DFT results

* Sr3TiFe2O9 (P4/mmm): WC (remark: doubtful: it includes the strain energy of another functional's geometry) ΔHf -2.4 eV atom⁻¹
* Mg2WMoN4 (P-6m2): r²SCAN harmonic mean of the directional hole effective masses 0.395 mₑ
* BiSbO4 (I4_1/amd, no. 141): GGA-PBEsol mean atomic volume 16 A^3/atom; vs measured: BiSbO4 (C2/c): volume = 12.86 Å³/atom (293 K, diffraction)
* PdCu2Te6 (P-31m, no. 162), +1% biaxial strain in the (0001) plane: MACE-MPA-0 (machine-learned potential) mean atomic volume 24 A^3/atom
* ordered HfGa0.5Al1.5 (R-3m, no. 166): HSE03 (remark: without LO-TO splitting) ω_max(Γ) 474 cm^-1
* Ru3PtNiAl5 (P4mm, no. 99), +1.5% shear strain between [001] and [100]: r²SCAN N(E) within ~0.2 eV of EF 0.379 states/eV per atom, strain energy 1.055 meV per atom, σ_shear 1.718 GPa
* SrTiO3 (Imma, no. 74): GGA-PBEsol (remark: doubtful: two programs disagree under PBEsol) optical reflectance for 589 nm light 23.88 %, imaginary refractive index (193 nm) 0.738
* LaAu3Al2 (P6/mmm): vdW-DF-cx mean atomic volume 20 A^3/atom
* TaW4Mo4 (I4/mmm, no. 139): DFT-LDA N(E) within ~0.2 eV of EF 0.475 states/eV per atom
* Ag3NbS3Se (R3m, no. 160): M06-SX (remark: doubtful) CBM effective mass 1.18 mₑ
* SnS (I4/mmm, no. 139): mBEEF ΔHf -0.4 eV atom⁻¹; vs measured: SnS (Pnma): formation enthalpy = -24.3 kcal/mol (298 K)
* C28H24N2O4S4 (P-1, no. 2), at 1 GPa: PET-MAD-S 1.6+D3(BJ) (machine-learned potential) lowest zone-center optical phonon frequency (negative if imaginary) 49.87 cm^-1